crystal, symmetry, system, theory, remark, result, measured
Hf3SnO8, "P2, No. 3", -, G0W0 from r²SCAN, -, offset of the lowest direct bandgap above the fundamental bandgap in one-shot GW before excitonic corrections 0.13 eV, -
two-layer pseudowollastonite (monocalcium silicate), "C2/c, No. 15", (10-1) face, "band alignment (HSE06, as a correction to r²SCAN)", -, HSE06 conduction band offset relative to GaN 1.19 eV; E_v(GaN) − E_v at the HSE06 level 2.15 eV; HSE06 limiting barrier height from GaN at the most stable surface 1.19 eV, -
Hf6In2N, "Fm-3m, No. 225", -, DFT-r2SCAN, -, average surface energy of the equilibrium crystal shape 1.683 J m⁻²; dominant facet family's share of the equilibrium crystal shape (ECS) area 62 %; particle flatness (Wulff model) 1; elongation of the Wulff shape 1; particle sphericity from the Wulff construction 0.93; ΔE_f (5 nm particle) -0.282 eV atom⁻¹, -
Sr3Hf2O7, "Ccce, No. 68", -, DFT-r2SCAN, -, electron polaron level depth (E_CBM − ε_pol) 1.80 eV; self-trapping energy E_ST for electrons 0.49 eV; Sr-centered electron polaron level depth 1.80 eV, -
(0001) Cs2SnSb2S6 surface, "P-3, No. 147", -, DFT-r2SCAN, -, surface energy 0.13 J m⁻², -
Ba3Sn4Bi, "I4/mcm, No. 140", -, r²SCAN+rVV10, -, elastic shear modulus 19 GPa; Young's modulus 47 GPa, -
Mg8Pd40BiSb7, "I4/mmm, No. 139", -, DFT-r2SCAN, -, formation energy -0.49 eV atom⁻¹, -
La2Ni4GaSi3, "P4mm, No. 99", -, DFT-r2SCAN, -, mean formation energy of a set of vacancies 1.36 eV, -
CsGaP, Immm, -, r²SCAN+rVV10, -, total magnetic moment per atom 0.00 μ_B/atom, -
Bi3CoNb12O36, P1, (011) surface, DFT-r2SCAN, perhaps lowered by a distortion, surface energy 0.81 J m⁻², -
Ga2SiTe, "I-42d, No. 122", Mg interstitial (Mg_{i}), r²SCAN+rVV10, -, intercalation voltage for one added Mg atom -0.73 V; volume occupied by a single inserted Mg atom 23.2 Å³; Mg-induced change in net cell magnetic moment (one atom added) 0.00 Bohr magnetons, -
Tl2SnSe4, "Ama2, No. 40", -, "the study of doping limits (r²SCAN, against HSE06's band edges)", -, n-type doping limit below the conduction band minimum 0.35 eV; p-type pinning level E_pin − E_VBM 0.66 eV, -
rhodium diselenide, "Pnma, No. 62", -, DFT-r2SCAN, -, V/N 19.7 A^3/atom, RhSe2 (Pa-3): volume 17.84 Å³/atom (diffraction)
Ga4Al2O9, P-3c1, -, HISS, -, band gap calculated with HISS 6.76 eV; calculated difference between the lowest direct and fundamental band gaps (E_dir − E_g) in HISS 0.14 eV, -
discandium carbide, "P-3m1, No. 164", -, DFT-r2SCAN, -, V/N 18.1 A^3/atom, -
Ba8Ca8Mo7SeF56, "P1, No. 1", -, r²SCAN+U, -, V/N 15.1 A^3/atom, -
Gd2VO4(AsO4), "I-4m2, No. 119", -, "r²SCAN (on a learned potential's structures, which DFT didn't relax again where its forces were small, with any size correction from that potential's own relaxations)", -, hydrogen interstitial migration energy along the most favorable pathway 0.385 eV, -
GdNi3, R-3m, -, DFT-r2SCAN, -, elastic shear modulus 59 GPa; Young's modulus 154 GPa, -
PbTi2SnO6, "Amm2, No. 38", -, DFT-r2SCAN, -, density ρ 6.40 g cm⁻³; E_coh 5.76 eV atom⁻¹, -
(111) Gd3InO surface, "Pm-3m, No. 221", -, r²SCAN+rVV10, -, vacuum work function 3.63 eV, -
MgSb4Te7, "P-3m1, No. 164", -, DFT-HSE06, -, calculated minimum vertical gap between the valence and conduction bands 0.42 eV; calculated electronic band gap E_g with SOC included 0.07 eV, -
NiMo17N36, "R3m, No. 160", -, DFT-r2SCAN, -, V/N 9.4 A^3/atom, -
BiSbTe3, "R3m, No. 160", H interstitial (H_{i}), "the study of a defect (r²SCAN+rVV10, against HSE06's band edges)", -, "defect formation energy for a midgap Fermi level, minimized over the allowed atomic chemical potentials 1.57 eV", -
HfZrB4, Pmmm, -, DFT-r2SCAN, -, B_0 250 GPa, -
CuMnO2, "C2/m, No. 12", -, r²SCAN+U, -, formation energy -1.51 eV atom⁻¹, -
(001) NdCu9Sn4 surface, "I4/mcm, No. 140", -, RPBE, -, adsorption energy of atomic oxygen at the GGA-RPBE level 0.059 eV; RPBE E_ad(OOH) 2.40 eV; RPBE ΔΔE_ads (O − OOH) -2.34 eV, -
HfZr2O6, Pnnm, "neutral O vacancy, O-rich", DFT-r2SCAN, -, E_form 7.21 eV, -
SrV3O8, "C2/m, No. 12", -, DFT-HSE06, -, calculated minimum vertical gap between the valence and conduction bands 2.63 eV; density ρ 3.58 g cm⁻³; energy relative to competing phases -1 meV/atom, -
(201) Sr8Al11SbO24Se2 surface, "P-4, No. 81", -, DFT-r2SCAN, perhaps lowered by a distortion, surface energy 1.05 J m⁻², -
AgHg2AlSe4, I-42m, interstitial Ni, "r²SCAN+rVV10, against HSE06's band edges", -, depth of the deepest CTL from the closest band edge 0.31 eV, -
(102) ordered PtSe0.25S0.75 surface, "P-4m2, No. 115", -, r²SCAN+rVV10, -, surface energy 1.09 J m⁻², -
selenious anhydride, "P42/mbc, No. 135", -, HSE06+D3, -, calculated minimum vertical gap between the valence and conduction bands 5.46 eV; calculated electronic band gap E_g with SOC included 5.18 eV; density ρ 4.27 g cm⁻³; energy relative to competing phases -202 meV/atom, density 4.162 g/cm³ (selenolite)